DFT results

In the lab, BaGe2 (I41/amd) shows a density of 5.6 g/cm³ (alpha-ThSi2 type, high-pressure phase, measured density) and a = 4.755, c = 14.731 Å (diffraction). We ran r2SCAN on ThSi2-type BaGe2 [I41/amd] and found that its crystallographic density D_x is 5.552 g/cm3, its mean nearest-neighbour distance is 2.775 Å, its unit-cell edge length a is 4.794 Å, its c lattice constant is 14.71 Å and its d_avg (Ge site to first-shell neighbours) is 2.447 Å. When AlCo5Ni4 [P3m1] is calculated with r2SCAN, the crystallographic density D_x is 8.463 g/cm3, the mean nearest-neighbour distance is 2.440 Å, the unit-cell edge length a is 2.517 Å, the c lattice constant is 19.91 Å and the Al-site bond length averaged over the 12 nearest neighbours is 2.492 Å. When Hf2CoIn [P4/mmm] is calculated with r2SCAN, the crystallographic density D_x is 11.78 g/cm3, the mean nearest-neighbour distance is 2.827 Å, the unit-cell edge length a is 3.112 Å, the c lattice constant is 7.728 Å and the Co-site bond length averaged over the 8 nearest neighbours is 2.733 Å. We ran r²SCAN+D3(BJ) on C2ZnN2Se2 [P21/c] and found that its crystallographic density D_x is 3.396 g/cm3, its mean nearest-neighbour distance is 1.458 Å, its unit-cell edge length a is 5.481 Å, its unit-cell edge length b is 3.904 Å, its c lattice constant is 12.60 Å and its β (conventional cell) is 92.85 degrees. We ran r2SCAN on NbW [P4/nmm] and found that its crystallographic density D_x is 13.66 g/cm3 and its mean nearest-neighbour distance is 2.776 Å. When Nb3TaRu4 [P4/mmm] is calculated with r2SCAN, the crystallographic density D_x is 11.30 g/cm3, the mean nearest-neighbour distance is 2.711 Å, the unit-cell edge length a is 3.036 Å, the c lattice constant is 13.77 Å and the Ru-site bond length averaged over the 8 nearest neighbours is 2.754 Å. When Ca3HfMn2O9 [P-3m1] is calculated with HSE06, the crystallographic density D_x is 5.415 g/cm3, the mean nearest-neighbour distance is 2.008 Å, the unit-cell edge length a is 5.393 Å, the c lattice constant is 6.727 Å and the Ca-site bond length averaged over the 12 nearest neighbours is 2.718 Å. When Co7Pt [Fm-3m] (biaxially strained by +1% in the (001) plane) is calculated with PBEsol, the crystallographic density D_x is 11.18 g/cm3, the mean nearest-neighbour distance is 2.509 Å, the minimum first-shell distance around Pt is 2.509 Å, the largest Pt–ligand distance in the first coordination shell is 2.536 Å and the strain along the (001) plane normal is -1.179 %.